First-principles data

We ran PBE+U on CsTi₃VO₉ in Pmn2₁ and found that its energy of formation is -3.1 eV per atom. When GaAlSb₂ in R3m is calculated with PBE0@PBE, the calculated smallest direct gap is 1.472 eV. We ran SevenNet-0+D3(BJ) (machine-learned potential) on rhombohedral potassium niobium oxide in R3m and found that its volume is 13 Å³ per atom. Measurements on KNbO3 (P4mm) find a volume of 12.98 Å³/atom (diffraction). When Na2TaNbO6 in P4/mmm is calculated with PBE0@PBE, the calculated smallest direct gap is 4.642 eV. We ran GW (G₀W₀@PBE) on rock-salt strontium monoselenide and found that its calculated band gap is 3.6 eV. In the lab, it shows an optical gap of 3.73 eV (NaCl type, 300 K, absorption edge). We ran PBE on GeSiCSn in R3m ((101̄0) plane strained biaxially by +2.4%) and found that its lattice constant a is 3.687 Å, its lattice constant c is 39.01 Å, its density is 4.920 g/cm³, its mean distance to the nearest neighbour is 2.192 Å, its shortest distance from Si to its first shell of neighbours is 1.934 Å and its longest distance from Si to its first shell of neighbours is 2.471 Å. We ran PET-OMAD-S (machine-learned potential) on Ti3Mo3C5 in Cm (remark: without LO-TO splitting) and found that its top optical phonon is 738 cm⁻¹. We ran SevenNet-0 (machine-learned potential) on GeHfO₄ in P6̄m2 and found that its energy of formation is -2.5 eV per atom. We ran HSE06 on BaAl₂ZrO₆ in R32 (pressurized to 6 GPa) and found that its calculated smallest direct gap is 4.614 eV. When BC₂N in P222₁ (uniaxial [001] strain of +2%) is calculated with HSE06@PBE, the calculated smallest direct gap is 3.515 eV. When CdIn in Pmmn ((001) plane strained biaxially by -4.5%) is calculated with PBEsol (remark: doubtful), the mean Fermi velocity is 11.62 10⁵ m/s and the energy relative to the unstrained cell is 7.038 meV/atom. We ran PET-MAD-S 1.6 (machine-learned potential) on Pb3Mg3S2Se4 in P4mm and found that its volume is 25 Å³ per atom. We ran r²SCAN on ZnCdW₂O₈ in P2 (uniaxial [100] strain of -1.6%) (remark: doubtful) and found that its hole mass (harmonic mean over directions) is 1.113 m_e. We ran HSE06@PBE on arsenic(III) iodide (AsI₃) in R3̄ (+1.6% uniaxial deformation along [11̄00], cell otherwise fixed) and found that its calculated band gap is 2.8 eV. In experiments on unstrained AsI3 (R-3), the band gap is 2.08 eV (293 K, indirect, optical absorption). When Mg₂Cd₂ZnHgTe₆ in C2 ((100) biaxial strain, ε∥ = +1%, ε⊥ = 0) is calculated with LAK, the calculated smallest direct gap is 1.411 eV. When wurtzite BeO in P63mc (+1% biaxial strain in the (0001) plane) is calculated with LDA, the calculated smallest direct gap is 7.817 eV. In experiments on unstrained BeO (wurtzite, P63mc), the band gap is 10.6 eV. When In₅P₄As in R3m ((0001) plane strained biaxially by +1.5%) is calculated with PBE, the strain normal to the (0001) plane is -0.815 %. When NbMo₂CN₂ in P6̄m2 is calculated with LDA, the density of states within about 0.2 eV of the Fermi level is 0.287 states/eV per atom. When Ga₃AlAs₄ in Pmm2 ((100) plane strained biaxially by +2%) is calculated with MS2, the hole mass (harmonic mean over directions) is 0.142 m_e. When PbGe₂SiS₅ in Cm (fixed PbGe₂SiSe₅ cell) is calculated with PBE0@PBE, the calculated smallest direct gap is 2.587 eV. We ran r²SCAN on potassium chloroplatinite (K₂PtCl₄) in P4/mmm and found that its density is 3.376 g/cm³, its mean distance to the nearest neighbour is 2.578 Å, its lattice constant a is 7.033 Å, its lattice constant c is 4.128 Å and its mean distance from the Pt site to its 4 nearest neighbours is 2.315 Å. In experiments on K2PtCl4 (P4/mmm), the density is 3.38 g/cm³ and a = 6.99, c = 4.13 Å (K2PtCl4 type). We ran PET-OMat-S (machine-learned potential) on AlB₃N₂As₂ in R3m and found that its lowest optical phonon at the zone centre (negative if imaginary) is -50.02 cm⁻¹. We ran PBEsol on PtCoO₂ delafossite and found that its energy of formation is -0.9 eV per atom. When RuPtAgAl in P4̄3m is calculated with PBEsol, the volume is 15 Å³ per atom. When a free-standing 2D crystal of molybdenum(IV) sulfide (MoS₂) is calculated with PBE, the ionization potential is 6.0 eV. When barium zinc tungstate (Ba₂ZnWO₆) in Fm3̄m (uniaxial [110] strain of -1.2%) is calculated with PET-MAD-S 1.6+D3(BJ) (machine-learned potential), the energy relative to the unstrained cell is 1.149 meV/atom and the uniaxial stress, positive in tension is -2.317 GPa. We ran MACE-MPA-0 (machine-learned potential) on pyrochlore silver tantalate in Fd3̄m ((110) plane strained biaxially by -1.2%) and found that its energy relative to the unstrained cell is 3.094 meV/atom and its mean in-plane stress, positive in tension is -2.829 GPa. When CSiO₄ in I4̄ is calculated with PBE, the lowest optical phonon at the zone centre (negative if imaginary) is 220.5 cm⁻¹, the mean electronic relative permittivity is 2.675, the long-wavelength refractive index (mean over directions) is 1.635 and the birefringence (extraordinary less ordinary index) is 0.006. When PdRu3Ge2Si2 in Pm is calculated with r²SCAN, the volume is 14 Å³ per atom. When monoclinic zirconium oxide (uniaxial [010] strain of +1%) is calculated with SevenNet-l3i5+D3(BJ) (machine-learned potential), the energy relative to the unstrained cell is 0.886 meV/atom and the uniaxial stress, positive in tension is 2.424 GPa. We ran PBEsol on cadmium(II) sulfide (CdS) in P6₃mc and found that its hole mass (harmonic mean over directions) is 0.321 m_e. Measurements on CdS (phase not stated) find a hole mass of 0.8 m_e (weighted average). We ran LDA on wurtzite aluminium arsenide and found that its bulk modulus is 76 GPa. Measurements on AlAs (zincblende, F-43m) find a bulk modulus of 77 GPa.